Computed values

Q: What does DFT-r2SCAN give for Li2ZnGe (F-43m)?
A: The Hill shear modulus is 46.33 GPa, the VRH Young's modulus is 108.2 GPa, the elastic constant C11 is 91.83 GPa, the elastic constant C12 is 35.38 GPa and the elastic constant C44 is 64.57 GPa.

Task: estimate the PET-MAD-S 1.6 (machine-learned potential) result for TiRuAgCu (I-4m2).
Answer: Hill shear modulus 44.31 GPa, VRH Young's modulus 121.6 GPa, elastic constant C11 220.7 GPa, elastic constant C12 213.9 GPa, elastic constant C13 90.56 GPa and elastic constant C33 222.1 GPa

Q: What does DFT-r2SCAN give for HfB2 (hafnium diboride) (P6/mmm) (constrained to the TiB2 lattice)?
A: The density of states within about 0.2 eV of the Fermi energy is 0.087 states/eV per atom, the free-carrier plasma energy averaged over all directions is 5.094 eV, the Drude plasma frequency for light polarized in the basal plane is 5.256 eV, the bulk resistivity × MFP, directional mean is 20.43 10⁻¹⁶ Ω m², the in-plane ρλ product is 18.88 10⁻¹⁶ Ω m² and the out-of-plane (c-axis) ρλ product is 24.45 10⁻¹⁶ Ω m².

Q: What does DFT-r2SCAN give for Ru5Ir (R32)?
A: The mean atomic volume is 14 Å^3/atom.

Task: estimate the r²SCAN+SOC result for YGa2 (P6/mmm).
Answer: density of states within about 0.2 eV of the Fermi energy 0.355 states/eV per atom and average Fermi velocity 6.871 10⁵ m/s

Task: estimate the HSE06@PBE result for ordered GaP0.75As0.25 (P-4m2).
Answer: calculated Eg 2.0 eV
Experiment gives GaP0.75As0.25 (alloy, F-43m) a band gap of 2.12 eV (300 K, indirect, single-crystal epitaxial film, optical measurement).

Q: What does DFT-PBEsol give for RuIr (R-3m) (constrained to the RuNi lattice) (remark: without LO-TO splitting)?
A: The highest Γ-point phonon frequency is 316 1/cm.

Q: What does DFT-PBE give for D022 vanadium trialuminide (I4/mmm) (-2.4% axial strain in the [110] direction)?
A: The lowest zone-centre optic mode frequency (negative when imaginary) is 217.4 1/cm.

Q: What does HSE06@PBE give for BaGaSnH (P3m1)?
A: The calculated smallest valence-to-conduction band gap at the same k-point is 0.864 eV.

Q: What does DFT-PBEsol give for BaAlGeH (P3m1)?
A: The elastic constant C33 is 63.19 GPa, the elastic constant C44 is 43.45 GPa, the ν_VRH is 0.190, the longitudinal wave velocity of the polycrystalline aggregate is 4.676 km/s, the transverse elastic wave velocity in the polycrystal is 2.894 km/s and the Debye temperature from elastic constants is 346.0 K.

Task: estimate the DFT (LDA) result for TlGaPAs (R3m).
Answer: lowest zone-centre optic mode frequency (negative when imaginary) 44.38 1/cm

Task: estimate the rev-vdW-DF2 result for 2H-MoSSe.
Answer: calculated Eg 0.8 eV
Measurements on MoSSe (P3m1) find a band gap of 1.96 eV (film, 1 layer, 13 K, scanning tunnelling spectroscopy).